formula & space group & expt. & functional & remark & computed band gap [eV] \\
\hline
Ca4Si3O9(OH)2 & Ama2 & - & hybrid DFT (HSE06) & - & 6.60 \\
layered perovskite Nd2Ti2O7 & - & - & hybrid DFT (HSE06) & 4f levels left out & 4.55 \\
WO2Cl2 & Pmc21 & WO2Cl2 (Cc): band gap = 2.8 eV (UV-vis diffuse reflectance) & hybrid DFT (HSE06) & - & 3.21 \\
Ba2AgPI2 & P63/mmc & - & hybrid DFT (HSE06) & - & 1.78 \\